First-principles data

AsMnPt (F-43m, No. 216)
functional: PBE
density: 9.946 g/cm³
mean distance to the nearest neighbour: 2.602 Å
lattice constant a: 6.009 Å
mean distance from the As site to its 4 nearest neighbours: 2.602 Å

MoS4W (P-3m1, No. 164)
functional: rev-vdW-DF2
density: 6.303 g/cm³
mean distance to the nearest neighbour: 2.413 Å
lattice constant a: 3.168 Å
lattice constant c: 24.73 Å
mean distance from the S site to its 3 nearest neighbours: 2.413 Å

Si7Sn (Cm, No. 8)
functional: PBEsol
density: 3.038 g/cm³
mean distance to the nearest neighbour: 2.369 Å
lattice constant a: 13.05 Å
lattice constant b: 3.931 Å
lattice constant c: 6.824 Å
β of the conventional cell: 99.91 °

Ti2Sn3O10 (Cmmm)
functional: PBE
density: 5.735 g/cm³
mean distance to the nearest neighbour: 2.003 Å
lattice constant a: 6.723 Å
lattice constant b: 6.733 Å
lattice constant c: 15.66 Å

Cu6TaNbSe8 (P-42m)
functional: PBEsol
density: 6.067 g/cm³
mean distance to the nearest neighbour: 2.434 Å
lattice constant a: 5.605 Å
lattice constant c: 11.21 Å
mean distance from the Se site to its 4 nearest neighbours: 2.436 Å

MoPt (P-3m1, No. 164)
functional: r2SCAN
density: 15.46 g/cm³
mean distance to the nearest neighbour: 2.733 Å
lattice constant a: 2.759 Å
lattice constant c: 18.97 Å
mean distance from the Pt site to its 12 nearest neighbours: 2.799 Å
experiment: MoPt (phase not stated): density = 15.7 g/cm³ (approximate)

BGaNP (Amm2, No. 38)
functional: r2SCAN+rVV10
density: 3.321 g/cm³
mean distance to the nearest neighbour: 1.787 Å
lattice constant a: 6.966 Å
lattice constant b: 3.203 Å
lattice constant c: 16.88 Å
mean distance from the Ga site to its first shell of neighbours: 1.767 Å

BiNaS2 (C2/m, No. 12)
functional: PBE
density: 5.035 g/cm³
mean distance to the nearest neighbour: 2.877 Å

BiTaTe4 (P-6m2)
functional: PBE+D3(BJ)
density: 8.817 g/cm³
mean distance to the nearest neighbour: 2.970 Å
lattice constant a: 3.682 Å
lattice constant c: 14.44 Å
mean distance from the Ta site to its 6 nearest neighbours: 2.800 Å

PbSi7 (I-42m, No. 121)
functional: PBE
density: 3.737 g/cm³
mean distance to the nearest neighbour: 2.403 Å
lattice constant a: 5.643 Å
lattice constant c: 11.27 Å
mean distance from the Pb site to its 4 nearest neighbours: 2.639 Å

BaFe2HfO6 (P4/mmm, No. 123)
functional: PBEsol
density: 8.280 g/cm³
mean distance to the nearest neighbour: 2.011 Å
lattice constant a: 3.743 Å
lattice constant c: 7.493 Å

As2Co2La (I4/mmm, No. 139)
functional: PBEsol
density: 8.091 g/cm³
mean distance to the nearest neighbour: 2.495 Å
lattice constant a: 4.028 Å
lattice constant c: 10.29 Å
mean distance from the La site to its 22 nearest neighbours: 3.416 Å
experiment: a = 4.044, c = 10.52 Å (298 K, diffraction)

O6ScSr2V (P4/mmm, No. 123)
functional: PBE
density: 4.824 g/cm³
mean distance to the nearest neighbour: 2.091 Å
lattice constant a: 4.001 Å
lattice constant c: 7.895 Å
mean distance from the Sr site to its 12 nearest neighbours: 2.820 Å

CuRu (Pm-3m, No. 221)
functional: PBEsol
density: 11.03 g/cm³
mean distance to the nearest neighbour: 2.525 Å
lattice constant a: 2.916 Å
shortest distance from Ru to another atom: 2.525 Å

AsIn2P (P3m1, No. 156)
functional: PBE
density: 4.975 g/cm³
mean distance to the nearest neighbour: 2.610 Å
lattice constant a: 4.285 Å
lattice constant c: 7.044 Å
mean distance from the In site to its 4 nearest neighbours: 2.630 Å

Co2NiSn2 (P3m1, No. 156)
functional: LDA
density: 9.449 g/cm³
mean distance to the nearest neighbour: 2.435 Å
lattice constant a: 4.097 Å
lattice constant c: 5.004 Å
mean distance from the Sn site to its first shell of neighbours: 2.602 Å

cubic Ag2O (Pn-3m)
functional: PBEsol
density: 7.337 g/cm³
mean distance to the nearest neighbour: 2.042 Å
lattice constant a: 4.716 Å
mean distance from the Ag site to its 2 nearest neighbours: 2.042 Å
experiment: density = 7.14 g/cm³ (cubic, 289.65 K), a = 4.69 Å (cuprite)

Al2BaGe2La (Pmm2, No. 25)
functional: PBE
density: 5.060 g/cm³
mean distance to the nearest neighbour: 2.802 Å
lattice constant a: 4.347 Å
lattice constant b: 4.743 Å
lattice constant c: 7.568 Å
mean distance from the Ba site to its 12 nearest neighbours: 3.476 Å

Ge7Si (P-43m, No. 215)
functional: PBE
density: 4.751 g/cm³
mean distance to the nearest neighbour: 2.462 Å
lattice constant a: 5.724 Å
mean distance from the Ge site to its 4 nearest neighbours: 2.483 Å

AlC2Nb3 (P63/mmc, No. 194)
functional: PBE
density: 6.747 g/cm³
mean distance to the nearest neighbour: 2.308 Å
lattice constant a: 3.124 Å
lattice constant c: 19.21 Å
mean distance from the Nb site to its first shell of neighbours: 2.210 Å

GeP4SiZn2 (Pc, No. 7)
functional: r2SCAN
density: 3.803 g/cm³
mean distance to the nearest neighbour: 2.284 Å
lattice constant a: 6.250 Å
lattice constant b: 6.517 Å
lattice constant c: 9.851 Å
β of the conventional cell: 129.3 °

HfN3Ti2 (P-3m1, No. 164)
functional: PBEsol
density: 8.727 g/cm³
mean distance to the nearest neighbour: 2.143 Å
lattice constant a: 3.060 Å
lattice constant c: 7.423 Å
mean distance from the Ti site to its 6 nearest neighbours: 2.134 Å

lonsdaleite-type Sn
functional: PBE
density: 5.410 g/cm³
mean distance to the nearest neighbour: 2.868 Å
lattice constant a: 4.680 Å
lattice constant c: 7.685 Å
mean distance from the Sn site to its 4 nearest neighbours: 2.871 Å
experiment: Sn (β, tetragonal, I41/amd): density = 7.265 g/cm³ (293 K)

MoO9RuW (P4mm, No. 99)
functional: PBEsol
density: 5.415 g/cm³
mean distance to the nearest neighbour: 1.882 Å
lattice constant a: 3.773 Å
lattice constant c: 11.30 Å
mean distance from the Ru site to its 6 nearest neighbours: 1.881 Å

MoN2W (P4/mmm, No. 123)
functional: PBEsol
density: 12.86 g/cm³
mean distance to the nearest neighbour: 2.143 Å
lattice constant a: 3.045 Å
lattice constant c: 4.286 Å
mean distance from the Mo site to its 6 nearest neighbours: 2.150 Å

InAlAsBi (R3m)
functional: PBEsol
density: 5.915 g/cm³
mean distance to the nearest neighbour: 2.576 Å
lattice constant a: 4.398 Å
lattice constant c: 21.41 Å
mean distance from the Bi site to its 4 nearest neighbours: 2.756 Å

MgCl2 (P-4m2)
functional: PBE+D3(BJ)
density: 2.014 g/cm³
mean distance to the nearest neighbour: 2.352 Å
lattice constant a: 3.851 Å
lattice constant c: 5.293 Å
shortest distance from Mg to another atom: 2.352 Å
experiment: MgCl2 (R-3m): density = 2.325 g/cm³ (298 K)

SrTaTe3 (P63/mmc)
functional: PBEsol
density: 7.191 g/cm³
mean distance to the nearest neighbour: 2.963 Å
lattice constant a: 7.626 Å
lattice constant c: 5.973 Å
mean distance from the Sr site to its 12 nearest neighbours: 3.715 Å

rock-salt LuN
functional: PBE
density: 11.70 g/cm³
mean distance to the nearest neighbour: 2.376 Å
lattice constant a: 4.752 Å
mean distance from the N site to its 6 nearest neighbours: 2.376 Å
experiment: density = 11.6 g/cm³ (cubic, 298 K), a = 4.76 Å

Ga2Ge2Te5 (P-3m1, No. 164)
functional: PBEsol
density: 6.554 g/cm³
mean distance to the nearest neighbour: 2.806 Å
lattice constant a: 4.066 Å
lattice constant c: 16.33 Å
mean distance from the Ga site to its 6 nearest neighbours: 2.877 Å

BiGe2LiP4 (I-4, No. 82)
functional: PBE
density: 4.266 g/cm³
mean distance to the nearest neighbour: 2.440 Å
lattice constant a: 6.123 Å
lattice constant c: 10.07 Å
mean distance from the Li site to its 4 nearest neighbours: 2.532 Å

half-Heusler BiLuNi
functional: PBEsol
density: 11.70 g/cm³
mean distance to the nearest neighbour: 2.733 Å
lattice constant a: 6.311 Å
mean distance from the Lu site to its 4 nearest neighbours: 2.733 Å
experiment: a = 6.335 Å (polycrystal, powder X-ray diffraction)